DFT results

MACE-MPA-0 (machine-learned potential) predicts that InAl3BP5 [Cm] has a Debye temperature Θ_D from the average sound velocity of 441.9 K.
MACE-MPA-0 (machine-learned potential) predicts that Sr2PtCoSi2 [P-4m2] (-0.8% biaxial strain in the (001) plane) (remark: doubtful: it relaxed to a cell whose proportions differ from the given one's by over 8%) has a total energy per atom referenced to zero strain of 0.620 meV atom⁻¹ and a half-trace of the in-plane stress tensor (compression negative) of -0.522 GPa.
LDA+U gives LiLa2FeO6 [R-3] (+1.5% uniaxial strain along [0001]) (remark: not the ground state) a net spin moment of 0.30 Bohr magnetons per atom.
MACE-MPA-0 (machine-learned potential) predicts that Co7Ni [P-6m2] has a V/N of 10.9 A^3/atom.
PET-OMAD-S+D3(BJ) (machine-learned potential) predicts that Al4SnSiTe2 [I-4] (-1% biaxial strain in the (001) plane) has a total energy per atom referenced to zero strain of 1.267 meV atom⁻¹ and a half-trace of the in-plane stress tensor (compression negative) of -0.751 GPa.
optB88-vdW predicts that 4H-Ge [P6_3/mmc] (remark: doubtful: differences from other cells or methods may come from unequal k-meshes, smearings or other settings) has a softest optical mode frequency at q = 0 (negative if unstable) of 45.60 1/cm.
r2SCAN meta-GGA gives Ba3Fe2CuO8 [Pmmm] a D(E) averaged from about 0.4 eV below to about 0.4 eV above E_F of 0.170 states/eV per atom, a spin polarization near the Fermi level of 23.44 % and a highest spin moment of any atom of 3.513 μ_B.
optB88-vdW gives NaSbO3 [Cmcm] (-1% uniaxial strain along [010]) a conduction-band effective mass of 0.45 m0.
mBEEF predicts that Ti4WCu3 [P4/mmm] has a net spin moment of 0.32 Bohr magnetons per atom.
r2SCAN+rVV10 gives Sr2MnWO6 [P2_1/c] (remark: not the ground state) a V/N of 12.7 A^3/atom. When it is measured, the volume is 12.92 Å³/atom (diffraction).
HSE06 hybrid DFT gives Hf3Ta4N7 [C2/m] a V/N of 11.1 A^3/atom.
r2SCAN meta-GGA predicts that PbCrF4 [C2/m] has a transverse sound velocity v_t of the polycrystalline aggregate of 1.911 km s⁻¹ and a Debye temperature Θ_D from the average sound velocity of 255.1 K.
r2SCAN meta-GGA predicts that Ti2CrRuN4 [P-6m2] has a density of 6.785 g/cm³, an average nearest-neighbor distance of 2.055 Å, an a of 2.835 Å, a lattice parameter c of 10.72 Å and a mean distance d_avg of the 6 nearest atoms from the Cr site of 2.042 Å.
HSE06+D3(BJ) gives C10H8I2N2Pt [C2/c] (at 2 GPa) (remark: doubtful) a directionally averaged hole effective mass (harmonic mean) of 1.969 m0.
DFT (PBEsol) gives IrNi7 [Fm-3m] (+3% uniaxial strain along [001], other dimensions held) a D(E) averaged from about 0.2 eV below to about 0.2 eV above E_F of 1.831 states/eV per atom, a spin polarization near the Fermi level of -51.22 %, a highest spin moment of any atom of 0.794 μ_B, a total energy per atom referenced to zero strain of 9.246 meV atom⁻¹ and a σ (uniaxial, tension positive) of 9.056 GPa.
PET-MAD-S 1.6 (machine-learned potential) gives Hg3Zn2Te5 [R3m] an incompressibility of 42 GPa.
DFT (PBEsol) predicts that La3CuGeS7 [P6_3] (on the lattice of La3CuPbS7) has an average nearest-neighbor distance of 2.385 Å and a mean distance d_avg of the 4 nearest atoms from the Ge site of 2.234 Å.
HSE06 hybrid DFT gives BiF3 [P6_3/mmc] (at 7.5 GPa) a ΔV/V of -5.157 %.
OFR2 predicts that inverse Heusler Mn2CuSi (remark: doubtful: the cells may be in different spin or electronic states, so their differences needn't come from the stated change) has a net spin moment of 0.87 Bohr magnetons per atom.
r2SCAN meta-GGA gives NaCuSe [Cmme] (-1% biaxial strain in the (001) plane) (remark: doubtful: it relaxed to a cell whose proportions differ from the given one's by over 8%) a lowest photon energy hν with α ≥ 10 μm⁻¹ of 3.221 eV, a R at 589 nm of 16.97 %, a n at 589 nm of 2.401, a 589 nm extinction coefficient of 0.001, a n at 193 nm of 1.607 and a 193 nm extinction coefficient of 1.526.
r2SCAN meta-GGA gives Cd3Hg2ZnTe6 [Cm] (+3% biaxial strain in the (001) plane) a computed lowest direct bandgap of 0.344 eV.
WC gives Tl2NaSmCl6 [Fm-3m] a D(E) averaged from about 0.2 eV below to about 0.2 eV above E_F of 1.057 states/eV per atom, a spin polarization near the Fermi level of 100 % and a highest spin moment of any atom of 5.130 μ_B.
MS0 gives MnP2 [P6/mmm] (remark: not the ground state; doubtful: this method may have relaxed the cell to another structure than the given one) a D(E) averaged from about 0.4 eV below to about 0.4 eV above E_F of 0.481 states/eV per atom, a spin polarization near the Fermi level of 14.05 % and a highest spin moment of any atom of 4.469 μ_B.
HSE06+D3(BJ) predicts that C8H8O2Te2 [P-1] (at 3 GPa) has a V/N of 9.7 A^3/atom.